Calculated properties

compound & space group & system & measured & method & volume [Å³ per atom] \\
\hline
VMn$_2$Ge & Fm$\bar{3}$m & - & - & DFT-r2SCAN & 13.9 \\
SnInSiSb & Pc & - & - & r2SCAN+rVV10 & 31.2 \\
Ga$_2$Mo$_4$Ti & Pmm2 & - & - & DFT-r2SCAN & 15.1 \\
NbAgS$_3$ & P3$_1$ & - & - & DFT-r2SCAN & 21.8 \\
ZnV$_5$P$_4$O$_{16}$ & C2/m & - & - & r2SCAN+U & 10.3 \\
Ni$_2$Cu$_3$LiGe$_2$S$_8$ & P2 & - & - & DFT-r2SCAN & 18.2 \\
Al$_3$Co$_{22}$Y$_5$ & Cmmm & - & - & DFT-r2SCAN & 14.2 \\
Li$_8$TeCl$_6$ & Fm$\bar{3}$m & - & - & r2SCAN+rVV10 & 20.3 \\
Mn2NCl & Pna21 & - & - & r2SCAN+U+rVV10 & 17.7 \\
Zn$_3$RhAs$_3$ & P2$_1$/m & - & - & r2SCAN+rVV10 & 18.6 \\
WNbO$_4$ & I4$_1$md & - & - & DFT-r2SCAN & 11.4 \\
GaNiSbS$_4$ & Pnma & - & - & r2SCAN+rVV10 & 21.0 \\
Ba3YWAs5 & P-1 & - & - & DFT-r2SCAN & 31.4 \\
CsSnI3 & Pnma & - & volume = 43.59 Å³/atom (300 K, diffraction) & DFT-r2SCAN & 47.3 \\
Sn$_3$O$_2$ & C222$_1$ & - & - & r2SCAN+rVV10 & 21.5 \\
ZrOSe & R$\bar{3}$m & - & - & r2SCAN+rVV10 & 18.0 \\
Mn$_3$F$_8$ & Cmmm & - & - & r2SCAN+U & 14.4 \\
beta-molybdenum monoboride & - & non-spin-polarized & MoB (I41/amd): volume = 10.23 Å³/atom (diffraction) & DFT-r2SCAN & 10.3 \\
FeCoGe2 & P6/mmm & - & - & DFT-r2SCAN & 14.0 \\
MoB$_2$O$_6$ & Pmn2$_1$ & - & - & DFT-r2SCAN & 12.0 \\
AuIrO4 & C2/m & - & - & DFT-r2SCAN & 13.1 \\
Na1 Nb1 Te2 & R-3m & - & - & DFT-r2SCAN & 27.2 \\
FeNi2Ge2As & Pnma & - & - & DFT-PBEsol & 13.1 \\
Mn4SiO10 & P42/m & - & - & r2SCAN+U & 8.9 \\
LaLi$_6$As$_3$ & P31m & - & - & DFT-r2SCAN & 18.1 \\
Zn2MoO5 & P21/m & - & - & DFT-r2SCAN & 13.6 \\
CoMoMg & P4mm & - & - & DFT-r2SCAN & 16.2 \\
CrVF5 & C2/c & - & - & r2SCAN+U & 13.1 \\
Cu4ZrO4 & P2/c & - & - & DFT-r2SCAN & 13.8 \\
Ga$_{10}$MnLa$_2$ & I4/mmm & - & - & DFT-PBEsol & 18.9 \\
Sr3NiO4 & I4/mmm & - & - & r2SCAN+U & 15.2 \\
Te$_4$S$_2$O$_6$ & P$\bar{1}$ & - & - & r2SCAN+rVV10 & 19.7 \\